Within PBE+U, orthorhombic Li2ZnNiF7 (space group Ima2, No. 46) is found to have an a of 10.55 Å, a cell length b of 6.807 Å and a length of lattice vector c of 7.532 Å.
Within r²SCAN, monoclinic AgInSn (space group C2/m, No. 12) is found to have an a of 7.876 Å, a cell length b of 4.547 Å, a length of lattice vector c of 8.710 Å, a D_calc of 7.626 g cm⁻³, a ⟨dNN⟩ of 2.836 Å and a ∠(a, c) of the conventional cell of 107.6 deg.
Within GGA-PBEsol, hexagonal NiCo6Ge (space group P-6m2, No. 187) is found to have an a of 4.959 Å, a length of lattice vector c of 4.012 Å, a D_calc of 9.423 g cm⁻³, a ⟨dNN⟩ of 2.458 Å, a minimum first-shell distance around Co of 2.449 Å and a longest Co bond length in the first coordination shell of 2.510 Å.
trigonal V2IrNi2Si4 (space group P3m1, No. 156) (uniaxially strained by +1% along [0001]) was studied in GGA-PBEsol, where its a equals 3.814 Å, its length of lattice vector c equals 10.09 Å, its D_calc equals 6.848 g cm⁻³, its ⟨dNN⟩ equals 2.366 Å, its minimum first-shell distance around Ni equals 2.339 Å and its longest Ni bond length in the first coordination shell equals 2.437 Å.
Within r²SCAN+rVV10, rhombohedral Ge4Sb2S7 (space group R-3m, No. 166) (uniaxially strained by -2% along [1-100]) is found to have an a of 3.781 Å, a length of lattice vector c of 65.63 Å, a D_calc of 4.595 g cm⁻³, a ⟨dNN⟩ of 2.643 Å, a minimum first-shell distance around Ge of 2.644 Å and a longest Ge bond length in the first coordination shell of 2.706 Å.
rhombohedral PtIn2GeO6 (space group R3, No. 146) (uniaxially strained by +3.6% along [0001]) was studied in r²SCAN, where its a equals 5.321 Å, its length of lattice vector c equals 14.73 Å, its D_calc equals 8.187 g cm⁻³, its ⟨dNN⟩ equals 2.007 Å, its minimum first-shell distance around Ge equals 1.908 Å and its longest Ge bond length in the first coordination shell equals 1.989 Å.
In the lab, unstrained LaNiO3 (R-3c) shows a = 5.451, c = 13.138 Å (300 K, powder XRD). In the lab, unstrained LaNiO3 (rhombohedral, R-3c) shows a density of 7.219 g/cm³. Within r²SCAN, rhombohedral LaNiO3 (space group R-3c, No. 167) (uniaxially strained by +2.4% along [1-100]) is found to have an a of 5.506 Å, a length of lattice vector c of 13.05 Å, a D_calc of 7.283 g cm⁻³, a ⟨dNN⟩ of 2.036 Å, a minimum first-shell distance around Ni of 1.916 Å and a longest Ni bond length in the first coordination shell of 1.954 Å.
Within r²SCAN+D3(BJ), trigonal TiP2O6F2 (space group P-3m1, No. 164) is found to have an a of 5.235 Å, a D_calc of 2.957 g cm⁻³ and a ⟨dNN⟩ of 1.550 Å.
Within r²SCAN, Si3Ge4 (space group C2/m) (at 2 GPa) is found to have an a of 12.95 Å, a cell length b of 3.905 Å, a length of lattice vector c of 11.70 Å, a D_calc of 4.230 g cm⁻³, a ⟨dNN⟩ of 2.373 Å and a minimum first-shell distance around Si of 2.332 Å.
tetragonal NiTaF6 (space group I4/mmm, No. 139) was studied in GGA-PBEsol, where its a equals 5.708 Å, its length of lattice vector c equals 8.011 Å, its D_calc equals 4.500 g cm⁻³ and its ⟨dNN⟩ equals 1.946 Å.
HfCr2TiN2 (space group Pm) was studied in GGA-PBEsol, where its a equals 4.647 Å, its cell length b equals 2.922 Å, its length of lattice vector c equals 4.963 Å, its D_calc equals 8.834 g cm⁻³, its ⟨dNN⟩ equals 2.000 Å and its ∠(a, c) of the conventional cell equals 91.95 deg.
Within r²SCAN, CsGeSbBr6 (space group P312) is found to have an a of 7.220 Å, a length of lattice vector c of 8.258 Å, a D_calc of 3.594 g cm⁻³ and a ⟨dNN⟩ of 2.909 Å.